DFT results

At the r2SCAN level, the point defect Te_S (site 2 of 3) in Cu2ZnSnS3Se (P1) (1/12 substitution) shows a substitution energy of 0.93 eV.

According to PBEsol, a 2D sheet of 1T-TiTe2 (P-3m1) (layer count 1) has an electronic density of states near the Fermi level (within about 0.2 eV) of 0.479 states/eV per atom.

According to PET-OMAD-S (machine-learned potential), Mg3HfAu4 (P4/mmm) has a frequency of the lowest Γ-point optical mode (negative values denote imaginary frequencies) of 45.55 cm^-1.

According to PBEsol, Mn7As3P (Amm2) has an average volume per atom of 12.8 Å³ per atom.

At the r2SCAN level, the (001) surface of SrPdSi (P213) (6.5 Å film) shows an electronic density of states near the Fermi level (within about 0.2 eV) of 0.469 states/eV per atom.

According to MACE-MPA-0 (machine-learned potential), Pd2NiSiGe3 (Cm) has an average volume per atom of 16.2 Å³ per atom.

According to PBEsol, Nb2RuTe4 (C2/m) (remark: without LO-TO splitting) has a highest optical phonon frequency at Γ of 252 cm^-1.

Measurements on undoped Cu2CdGeS4 (orthorhombic, Pmn21) find a band gap of 2.05 eV. At the PBEsol level, the point defect Au_Cd in wurtzite-stannite Cu2CdGeS4 (Pmn2_1) (doped with 25% gold) shows a calculated largest energy gap near the Fermi level of 0.416 eV and a calculated energy gap between occupied and unoccupied states of 0.000 eV.

At the HSEsol+SOC level, a 2D sheet of Sr2TeBr2 (R-3m) (number of layers: 3) (remark: doubtful: the result may owe much to the strain of another method's geometry) shows a calculated smallest valence-to-conduction band gap at the same k-point of 3.706 eV.

According to PBEsol, the point defect Ge_P in Y2VPO8 (I-4m2) (1/4 substitution) has a substitution energy of 5.24 eV.

According to r2SCAN, the neutral point defect V_Ni (next to 1 Ca and 11 Ni) in CaNi8 (I4/mmm) (supercell size: 27 atoms) has a mean radial displacement of the defect's first coordination shell (positive outward) of -0.029 angstrom and a maximum host-atom displacement of 1.234 angstrom.

At the HSE06 level, V5Ir(100) surface (Cmmm) (d_slab = 6.4 Å) shows a workfunction of 4.93 eV.

According to r2SCAN, the neutral point defect V_Se (4-fold site) in a sheet of AgBSe2 (supercell size: 32 atoms) (remark: doubtful) has an ionisation energy of 5.57 eV.

As measured, NbCr2 (Fd-3m) has a volume of 14.13 Å³/atom (diffraction). According to PBEsol, C15 NbCr2 (Fd-3m) has an average volume per atom of 13.5 Å³ per atom.

According to r²SCAN-L, famatinite Cu3SbS4 (I-42m) has an electronic density of states near the Fermi level (within about 0.4 eV) of 0.295 states/eV per atom.

At the r²SCAN+SOC level, HfNb2P (Cmcm) shows an electronic density of states near the Fermi level (within about 0.2 eV) of 0.402 states/eV per atom.

At the PBEsol level, a film with its surfaces parallel to the (10-11) planes of Co2PdNi2 (~9 Å thick, indexed on the ordered crystal's axes) shows a net magnetization of 1.03 μ_B/atom.

According to MACE-MPA-0 (machine-learned potential), Ni7GaP2 (I4/mmm) has an average volume per atom of 11.8 Å³ per atom.

According to PET-MAD-S 1.6 (machine-learned potential), Ba2IrO3(010) surface (Immm) (d_slab = 8.0 Å) has an E_surf of 1.04 J/m².

According to r2SCAN, the (101) surface of La2NiAl4Ge2 (I4/mmm) (8.3 Å film) has an electronic density of states near the Fermi level (within about 0.2 eV) of 0.433 states/eV per atom.

At the r2SCAN level, the point defect Li_Mg in Ca2MgPt4Al3 (P-4m2) (1/4 substitution) shows a substitution energy of 0.23 eV.

At the PBEsol level, Zr substituting for V (next to 8 V) in V7Co (Im-3m) (1 in 28) shows an electronic density of states near the Fermi level (within about 0.4 eV) of 1.304 states/eV per atom.

At the r2SCAN level, Bi substituting for Si (4-fold site) in Y2Ni4AlSi3 (C222) (1 in 9) shows an electronic density of states near the Fermi level (within about 0.4 eV) of 0.551 states/eV per atom.

At the r2SCAN level, the neutral point defect Ge_Pt in Ca2PtGe2 (C2/m) (supercell size: 30 atoms) shows an electronic density of states near the Fermi level (within about 0.4 eV) of 0.346 states/eV per atom.